Simulation summary

## BaAl2Se4 (Cccm)
HSEsol results
calculated energy band gap: 3.97 eV

## silver bismuth selenide (Pnma, #62)
HSE06 results
calculated energy band gap: 1.34 eV
experiment: AgBiSe2 (P-3m1): band gap 0.6 eV (at an unstated temperature)

## Bi2WO6 (Aea2)
HSE06 results
calculated energy band gap: 3.22 eV

## TaIrB (Pmma, #51)
PBE results
calculated energy band gap: 0.00 eV

## rubidium stannate (Cmcm, #63)
r²SCANh results
calculated energy band gap: 3.85 eV

## K2CdO2 (Ibam)
HSE06 results
calculated energy band gap: 2.66 eV

## K₂ZnTe₂ (P4̄m2, #115)
r2SCAN results
calculated energy band gap: 1.07 eV
experiment: K2ZnTe2 (Ibam): band gap 3.0 eV (powder, optical)

## Rb₄Pb₄Sn₅ (I4mm, #107)
HSE06 results
calculated energy band gap: 1.58 eV

## YbCuGe (P63/mmc)
r2SCAN results
calculated energy band gap: 0.00 eV
experiment: YbCuGe (hexagonal): band gap 0 eV (a metal, no gap)

## Ba₃SrHg₂ (P4/mmm, #123)
r2SCAN results
calculated energy band gap: 0.00 eV

## Ba₃Al₂C₁₂ (P6̄m2, #187)
r²SCAN+rVV10 results
calculated energy band gap: 0.00 eV

## TlCuCoWO₆ (P1, #1)
r²SCAN+U results
calculated energy band gap: 0.94 eV